Q: What does CAM-B3LYP give for In4P3Sb in Pmm2?
A: The calculated smallest direct gap is 3.160 eV.

Q: What does DD-r2SCANH give for Na3Hg2In3Te8 in P-4 (at 1.5 GPa)?
A: The calculated smallest direct gap is 1.661 eV.

Q: What does r2SCAN0 give for Rb2Na2SeTe in P4mm?
A: The calculated smallest direct gap is 3.743 eV.

Q: What does CAM-B3LYP give for MgCdSe2 in P-4m2?
A: The calculated smallest direct gap is 4.996 eV.

Q: What does r2SCAN give for F₂HTl in #166 (+1% [0001] uniaxial strain, lateral dimensions fixed)?
A: The calculated smallest direct gap is 4.789 eV.

Task: estimate the vdW-DF3-opt1 result for strontium hexafluorosilicate (SrSiF₆) in #148.
Answer: calculated smallest direct gap 7.725 eV

Task: estimate the HSE06+D3(BJ) result for boron monoselenide (BSe) in #166 (P = 1.5 GPa).
Answer: calculated smallest direct gap 3.847 eV

Q: What does HSE06 give for aluminum nitride (AlN) in #216 (-3% [110] uniaxial strain, lateral dimensions fixed)?
A: The calculated smallest direct gap is 5.708 eV, the energy relative to the unstrained cell is 13.40 meV/atom and the uniaxial stress, positive in tension is -13.99 GPa.
Experimentally, AlN (F-43m) has a smallest direct gap of 5.93 eV (film, spectroscopic ellipsometry).

Q: What does DD-r2SCANH give for HfO₄Sn in #65 (under biaxial strain of -0.5% in the (001) plane)?
A: The calculated smallest direct gap is 5.097 eV.

Task: estimate the TPSSh result for Cs2KInCl6 in R-3.
Answer: calculated smallest direct gap 4.861 eV

Q: What does r2SCAN give for AgAuBaSe₂ in #67?
A: The calculated smallest direct gap is 1.145 eV.

Q: What does r2SCAN give for Be₂GeP₄Si in #82?
A: The calculated smallest direct gap is 1.541 eV.